DFT results

trigonal In4TeSeS2 (P3m1, No. 156), +0.5% biaxial strain in the (0001) plane
functional: PBE+D3(BJ)
mean atomic volume: 29.6 A^3/atom

monoclinic Pt3NiSi4 (Pm, No. 6), +1% biaxial strain in the (010) plane
functional: PBE
longest center-to-vertex distance in the Pt coordination polyhedron: 2.946 Å
ε⊥ (normal to the (010) plane): -1.147 %

trigonal Mo4S7Se (P3m1, No. 156), -1% biaxial strain in the (0001) plane
functional: PBE+D3(BJ)
cell parameter a: 3.132 Å
lattice parameter c: 24.38 Å
crystal density: 5.512 g/cm^3
mean nearest-neighbor separation: 2.404 Å
minimum first-shell distance around Mo: 2.388 Å
longest center-to-vertex distance in the Mo coordination polyhedron: 2.509 Å

orthorhombic PbZrO3 (Amm2, No. 38), -1.6% biaxial strain in the (001) plane
functional: CHGNet 0.3.0+D3(BJ) (machine-learned potential)
energy relative to the unstrained structure: 4.608 meV/atom
average in-plane stress (tensile positive): -3.095 GPa

tetragonal BaZrIn6 (P4/mmm, No. 123)
functional: PBEsol
ΔHf: -0.26 eV atom⁻¹

trigonal MoTi2N3 (P-3m1, No. 164), on the lattice of HfTi2N3
functional: SCAN
N(E) within ~0.2 eV of EF: 0.549 states/eV per atom

trigonal Zn3S2Se (P3m1, No. 156)
functional: PBE
static relative permittivity: 9.9

rhombohedral In2RuFeO6 (R3, No. 146)
functional: MACE-MPA-0 (machine-learned potential)
remark: without LO-TO splitting
top zone-centre optical mode: 547 cm-1

orthorhombic InBi (Pmmn, No. 59)
functional: PBEsol
cell parameter a: 5.549 Å
lattice parameter b: 6.201 Å
lattice parameter c: 3.370 Å
crystal density: 9.271 g/cm^3
mean nearest-neighbor separation: 3.101 Å

eta2-AlCu (C2/m)
functional: r2SCAN
N(E) within ~0.2 eV of EF: 0.201 states/eV per atom

BiAsSeTe2 (R3m)
functional: PBE+D3(BJ)
remark: doubtful: the gap is so narrow that the bands may be crossed or inverted
calculated lowest direct band-gap energy E_dir: 0.102 eV

orthorhombic AlPS4 (I222, No. 23)
functional: PBE+D3(BJ)
crystal density: 2.185 g/cm^3
mean nearest-neighbor separation: 2.096 Å
cell parameter a: 5.499 Å
lattice parameter b: 5.642 Å
lattice parameter c: 9.121 Å
minimum pair distance r_min around Al sites: 2.259 Å

trigonal CuAl2CGe (P3m1, No. 156)
functional: WC
remark: doubtful: it includes the strain energy of another functional's geometry
ΔHf: 0.30 eV atom⁻¹

tetragonal Sn2ZrTiO6 (I4mm, No. 107)
functional: PBEsol
remark: doubtful
electron effective mass: 0.32 m0

tetragonal RhCoAl2 (P4/mmm, No. 123), -0.75% uniaxial strain along [100]
functional: MACE-MPA-0 (machine-learned potential)
energy relative to the unstrained structure: 0.641 meV/atom
longitudinal stress in uniaxial tension (+) or compression (−): -2.156 GPa

monoclinic AgGaSSe (Cc, No. 9)
functional: LDA
hole effective mass (harmonic mean over directions): 0.224 m0

monoclinic W4Se7Te (Cm, No. 8)
functional: PET-OMat-S+D3(BJ) (machine-learned potential)
remark: without LO-TO splitting
top zone-centre optical mode: 301 cm-1

CuAu-ordered InGaP2 (P-4m2)
functional: HSE06@PBE
calculated bandgap energy: 1.46 eV
experiment: InGaP2 (alloy, F-43m): band gap 1.9 eV (295 K)

SrCoOS (Pmmm), at 2 GPa
functional: PBE
N(E) within ~0.2 eV of EF: 0.662 states/eV per atom
Fermi velocity averaged over the Fermi surface: 3.333 10⁵ m/s
spin polarisation in the vicinity of the Fermi level: -76.00 %
maximum local spin moment: 1.821 μ_B

tetragonal W4N3 (I4/mmm, No. 139), at 2 GPa
functional: PET-OMAD-S (machine-learned potential)
mean atomic volume: 10.8 A^3/atom

trigonal In2GaN3 (P3m1, No. 156), +3% shear strain between [1-100] and [0001]
functional: PBE0@PBE
calculated bandgap energy: 1.71 eV

monoclinic HfWMo2N4 (P2/m, No. 10), at 4 GPa
functional: revPBE
N(E) within ~0.2 eV of EF: 0.451 states/eV per atom

Sn2C3Si3 (R3m)
functional: SCAN
remark: doubtful: it includes the strain energy of another functional's geometry
ΔHf: 1.18 eV atom⁻¹

B1 CaS, +1% uniaxial strain along [001]
functional: PBEsol
remark: doubtful: it includes the strain energy of another functional's geometry
energy relative to the unstrained structure: 3.190 meV/atom